{"formula": "P₄Se₃O₄", "sg": "#38", "xc": "PBEsol", "formation energy per atom [eV atom⁻¹]": -0.59}
{"formula": "MgO2", "sg": "Pa-3", "case": "-1.5% uniaxial strain along [001]", "xc": "WC", "computed direct band gap [eV]": 3.820, "experiment": "MgO2 (Pa-3): optical gap 4.41 eV (nanostructure, UV-Vis absorption)"}
{"formula": "BiSbF₆", "sg": "#38", "xc": "EV93", "remark": "doubtful", "hole conductivity effective mass (directional harmonic mean) [mₑ]": 2.538}
{"formula": "MgPb4Se5", "sg": "C2/m", "xc": "r2SCAN", "formation energy per atom [eV atom⁻¹]": -0.81}
{"formula": "Al₅N₂As₃", "sg": "#44", "xc": "HSE06", "N(E) within ~0.2 eV of E_F [states/eV per atom]": 0.022}
{"formula": "Rh2PtAl", "sg": "P4/mmm", "xc": "N12", "remark": "without LO-TO splitting", "top zone-centre optical mode [cm^-1]": 260}
{"formula": "Be₃Zn₂Se₅", "sg": "#160", "xc": "MACE-MPA-0+D3(BJ) (machine-learned potential)", "Voigt–Reuss–Hill shear modulus [GPa]": 34.20, "Young's modulus E in the Hill approximation [GPa]": 89.31, "C11 [GPa]": 125.8, "C12 [GPa]": 52.19, "C13 [GPa]": 44.97, "C33 [GPa]": 155.1}
{"formula": "BeCa₂O₃", "sg": "#44", "xc": "LDA", "remark": "doubtful", "hole conductivity effective mass (directional harmonic mean) [mₑ]": 5.218}
{"formula": "ZnSe", "sg": "P3m1", "xc": "PET-OMAD-S (machine-learned potential)", "directionally averaged lattice thermal conductivity κ_L at 300 K [W m-1 K-1]": 12.90, "κ_L (⊥ c, 300 K) [W m-1 K-1]": 13.24, "lattice thermal conductivity in the c direction at 300 K [W m-1 K-1]": 12.22, "isotropic average of the lattice thermal conductivity tensor at 300 K in the absence of isotopic disorder [W m-1 K-1]": 13.39, "experiment": "ZnSe (F-43m): thermal conductivity 19 W/(m K) (300 K), thermal conductivity 0.19 W/(cm K) (298 K)"}
{"formula": "CdBe₃S₃Se", "sg": "#25", "case": "[100] axis strained by +3%, remaining dimensions unchanged", "xc": "TM", "strain energy per atom [meV per atom]": 6.532, "σ_uniaxial (tensile > 0) [GPa]": 4.105}
{"formula": "IrAg7", "sg": "Fm-3m", "case": "+3% biaxial strain in the (001) plane, other dimensions held", "xc": "WC", "N(E) within ~0.2 eV of E_F [states/eV per atom]": 0.416}
{"formula": "Sn₃Ge₈Si", "sg": "#156", "case": "under +4.5% shear between [112̄0] and [0001]", "xc": "PET-MAD-S 1.6 (machine-learned potential)", "min. optical phonon freq. at Γ (imag. as negative) [cm^-1]": 33.29}
{"formula": "Ag₂Cu₂TiTe₄", "sg": "#121", "case": "-0.75% (001) biaxial strain", "xc": "PBEsol", "volume per atom [Å3/atom]": 25.3}
{"formula": "Ru₂Si₃", "sg": "#194", "xc": "r2SCAN", "remark": "without LO-TO splitting", "top zone-centre optical mode [cm^-1]": 390}
{"formula": "ordered NaCl₀.₅Br₀.₅", "sg": "#123", "xc": "r2SCAN", "volume per atom [Å3/atom]": 24.0}
{"formula": "ordered Zn₀.₅Cd₀.₅Te", "sg": "#26", "xc": "LDA", "volume per atom [Å3/atom]": 30.3}